{"formula": "Ca₄BiTe₂I", "sg": "I4/mmm", "case": "(100) face, 15.8 Å thick layer", "xc": "r²SCAN+rVV10", "ionization potential [eV]": 4.14}
{"formula": "Au₂ZnAt₄", "sg": "I-42m", "case": "(101) face, 11.4 Å thick layer", "xc": "PBEsol", "ionization potential [eV]": 5.13}
{"formula": "TlCuSe", "sg": "P4/nmm", "case": "2D sheet, 1L", "xc": "rev-vdW-DF2", "ionization potential [eV]": 3.48}
{"formula": "ordered Hf₀.₅Zr₀.₅S₂", "sg": "C2/c", "case": "2D sheet, thickness of 2 layers", "xc": "SCAN+rVV10", "ionization potential [eV]": 6.73}
{"formula": "TlPbBr₃", "sg": "Cmcm", "case": "(100) face, 8.7 Å thick layer", "xc": "HSE06", "ionization potential [eV]": 6.53}
{"formula": "Cd₂HgSe₂Te", "sg": "Cm", "case": "(010) face, 4.4 Å thick layer", "xc": "HSE06", "ionization potential [eV]": 5.98}
{"formula": "Pb₃Sn₃SeTe₅", "sg": "P2/m", "case": "(110) face, 11.6 Å thick layer", "xc": "r2SCAN", "ionization potential [eV]": 4.45}
{"formula": "ordered GaP₀.₅As₀.₅", "case": "(010)-cut slab, film thickness ca. 14 Å, Miller–Bravais indices {11-20} in the hexagonal parent, N substitution at the outermost As positions", "xc": "HSE06", "ionization potential [eV]": 4.75}
{"formula": "LuO2", "sg": "C2/m", "case": "(010) surface, 3.6 Å film", "xc": "optB88-vdW", "ionization potential [eV]": 5.03}
{"formula": "Nb₂Mo₂O₁₁", "sg": "R-3m", "case": "2D sheet, 1L", "xc": "HSE06+D3", "ionization potential [eV]": 9.83}
{"formula": "BeTlCl₃", "sg": "C2/m", "case": "(110) face, 6.8 Å thick layer", "xc": "PBEsol", "ionization potential [eV]": 6.97}
{"formula": "MgHg₂SSe₂", "sg": "Cmc2₁", "case": "(010) face, 10.9 Å thick layer", "xc": "HSE12s", "ionization potential [eV]": 6.27}
{"formula": "beta-Co₂As₂O₇", "case": "(110) face, 9.9 Å thick layer", "xc": "PBEsol", "remark": "doubtful: the cells may differ in a second way, such as a distortion that only some of them made, so their differences needn't come from the stated change", "ionization potential [eV]": 5.64}
{"formula": "Cs₂IrOCl₅", "sg": "Cmcm", "case": "(001) face, 8.6 Å thick layer", "xc": "r2SCAN", "ionization potential [eV]": 6.50}
{"formula": "InI₂", "sg": "Pnna", "case": "(001) face, 11.0 Å thick layer", "xc": "AM05", "ionization potential [eV]": 6.07}
{"formula": "Tl2ZnF4", "sg": "I4/mmm", "case": "(100) surface, 8.2 Å film", "xc": "LDA", "ionization potential [eV]": 6.48}
{"formula": "MgBeCd₂Te₄", "sg": "Cm", "case": "(010) face, 4.4 Å thick layer", "xc": "HSE06", "ionization potential [eV]": 6.09}
{"formula": "CoSb2O6", "sg": "P-31m", "case": "(10-10) surface, 9.0 Å film", "xc": "HSE06", "remark": "not the ground state", "ionization potential [eV]": 8.23}
{"formula": "Ga₃AlBAs₅", "sg": "Cm", "case": "(010) face, 3.9 Å thick layer", "xc": "PBEsol+D3(BJ)", "ionization potential [eV]": 5.27}
{"formula": "Sr₃As₂", "sg": "Immm", "case": "(010) face, 11.9 Å thick layer", "xc": "HISS+SOC", "ionization potential [eV]": 3.41}
{"formula": "MgO", "sg": "P6₃mc", "case": "(10-10) face, 11.3 Å thick layer", "xc": "revTPSS", "ionization potential [eV]": 5.00, "observed": "MgO (Fm-3m): ionisation energy = 9.1 eV (UPS)"}
{"formula": "Cs₂SnBrI₃", "sg": "Immm", "case": "(100) face, 14.4 Å thick layer", "xc": "r²SCAN+D3(BJ)", "ionization potential [eV]": 4.56}
{"formula": "Ba2NiF6", "case": "(0001) film, about 9 Å thick (on the ordered crystal's own axes), with Sr for the outermost Ba", "xc": "PBEsol", "ionization potential [eV]": 4.49}
{"formula": "Rb₂Se₅", "sg": "C2/m", "case": "(010) face, 8.5 Å thick layer", "xc": "WC", "ionization potential [eV]": 4.28}
{"formula": "MgLa2VO6", "sg": "R-3", "case": "(11-20) surface, 11.1 Å film", "xc": "HSE06", "ionization potential [eV]": 5.48}
{"formula": "ZrGeSSe3", "sg": "Cmc21", "case": "sheet, 2 layers", "xc": "SG4", "ionization potential [eV]": 4.89}
{"formula": "InP", "case": "(110) face, 14.5 Å thick layer", "xc": "r2SCAN", "ionization potential [eV]": 5.40, "observed": "ionisation energy = 5.69 eV ((110) face, photoelectric threshold)"}
{"formula": "LiBaGaP₂", "sg": "C2/m", "case": "(100) face, 5.4 Å thick layer", "xc": "r2SCAN", "ionization potential [eV]": 3.72}
{"formula": "NaLiZnSe2", "sg": "C2/m", "case": "(110) surface, 3.8 Å film", "xc": "r2SCAN", "ionization potential [eV]": 5.43}
{"formula": "AsSeCl", "sg": "P6₃mc", "case": "2D sheet, thickness of 2 layers", "xc": "mTASK", "remark": "doubtful", "ionization potential [eV]": 7.02}
{"formula": "ordered Rb₀.₈K₀.₂H", "sg": "R-3m", "case": "(11-20) face, 8.3 Å thick layer", "xc": "HISS", "ionization potential [eV]": 4.16}
{"formula": "antifluorite K₂Po", "case": "(111) face, 14.3 Å thick layer", "xc": "HSE06", "ionization potential [eV]": 3.91}